tetragonal GeTe2 (germanium ditelluride) (#137) | PBE+D3(BJ) | theoretical density 5.931 g/cm³ | average nearest-neighbour interatomic distance 2.663 Å | lattice parameter a 4.125 Å | c-axis lattice parameter 10.79 Å | mean distance between the tellurium site and the 2 closest atoms 2.663 Å
CuSnO2 (P4mm), -1.2% biaxial strain in the (001) plane | PBE+D3(BJ) (remark: doubtful) | c-axis lattice parameter 4.331 Å | theoretical density 5.737 g/cm³ | relative change in the (001) interplanar spacing 2.119 %
TaNbC (P3m1), P3m1 order with 33% unlike pairs | PET-OMat-S (machine-learned potential) | ΔHf -0.57 eV atom⁻¹
HfTaC2 (Cm), on the lattice of HfZrC2 | PBEsol | calculated Eg 0.00 eV
Ti2N2O (Cmc21) | LDA | volume per atom 15.8 A^3/atom
orthorhombic CrO3 (chromium trioxide) (#40), +1.6% biaxial strain in the (010) plane, other dimensions held | LDA | ΔE vs. the undeformed cell 1.856 meV per atom | average in-plane stress (σxx + σyy)/2 (tensile > 0) 1.432 GPa
SbB5N6 (R32) | optB88-vdW (remark: doubtful) | near-Fermi-level density of states (DOS, window half-width ≈ 0.4 eV) 0.345 states/eV per atom
Ga2AlP3 (I-4m2), -0.75% biaxial strain in the (001) plane | MACE-MPA-0 (machine-learned potential) (remark: without LO-TO splitting) | highest-frequency Γ mode without LO–TO splitting 435 cm-1
rhombohedral NaLaS2 (sodium lanthanum sulfide) (#166), at 4.5 GPa | PBEsol | G_VRH 31.27 GPa | E_Hill 80.15 GPa | single-crystal elastic constant C11 122.5 GPa | single-crystal elastic constant C12 44.08 GPa | single-crystal elastic constant C13 45.29 GPa
CdCo2O3 (P21/m) | PBE+U | ΔHf -1.23 eV atom⁻¹
tetragonal Cu2Ni (#139), +1.6% biaxial strain in the (001) plane, other dimensions held | MEAM (force field) (remark: without LO-TO splitting) | highest-frequency Γ mode without LO–TO splitting 228 cm-1
tetragonal VAlSi2S2 (#99) | SevenNet-l3i5 (machine-learned potential) | single-crystal elastic constant C44 15.33 GPa | Poisson's ratio (Voigt–Reuss–Hill average) 0.317 | aggregate compressional wave velocity VP 6.088 km s⁻¹ | aggregate shear-wave velocity VS 3.151 km s⁻¹ | elastic Debye temperature θD 429.4 K
MnP-type nickel monosilicide (#62), at 4.5 GPa | PBEsol | lattice parameter a 5.074 Å | unit-cell parameter b 3.341 Å | c-axis lattice parameter 5.441 Å | theoretical density 6.248 g/cm³ | average nearest-neighbour interatomic distance 2.253 Å | minimum first-shell coordination distance d_min of Ni 2.253 Å; vs experimental value: NiSi (B31 (MnP type), Pnma) at ambient pressure: density = 5.86 g/cm³; NiSi (orthorhombic Pnma): a = 5.178, b = 3.331 Å (Pnma setting, powder XRD, on the paper's own axes)
tetragonal BaTiO3 (P4mm), +1.5% biaxial strain in the (001) plane | PBEsol (remark: doubtful) | double refraction (ne − no) -0.077; vs experimental value: unstrained BaTiO3 (P4mm): size of the birefringence = 0.097 (single crystal, at 450 nm)
tetragonal AlInPt5 (#123) | PBE | bulk modulus 180 GPa
tetragonal IrLaP (#109), -1.5% biaxial strain in the (110) plane | PET-OMAD-S (machine-learned potential) | volume per atom 20.1 A^3/atom
AlNbRu6 (P4/mmm), +1.2% biaxial strain in the (001) plane | PET-OMat-S (machine-learned potential) | volume per atom 14.5 A^3/atom
NiZn5O6 (P3m1), -1% biaxial strain in the (0001) plane | PBEsol (remark: doubtful) | near-Fermi-level density of states (DOS, window half-width ≈ 0.4 eV) 0.180 states/eV per atom | highest spin magnetic moment among all atomic sites 1.526 μB | ΔE vs. the undeformed cell 1.361 meV per atom
tetragonal Cd4Sc (#87), -2% uniaxial strain along [001] | PBE | total density of states (TDOS) at EF 0.545 states/eV per atom
t-hafnium oxide, -1.2% biaxial strain in the (001) plane | PBEsol | relative change in the (001) interplanar spacing 0.546 %
Zr2Ti3N5 (R-3m) | LDA | near-Fermi-level density of states (DOS, window half-width ≈ 0.2 eV) 0.388 states/eV per atom
rhombohedral GeSi11 (#146) | GFN1-xTB (tight binding) | calculated minimum vertical band gap 0.775 eV
tetragonal NbTa5Sb2 (#115), +2% biaxial strain in the (001) plane, other dimensions held | PBE | calculated Eg 0.00 eV
rhombohedral NbTaNa2O6 (#148) | LDA (remark: doubtful: it includes the strain energy of another functional's geometry) | ΔHf -2.93 eV atom⁻¹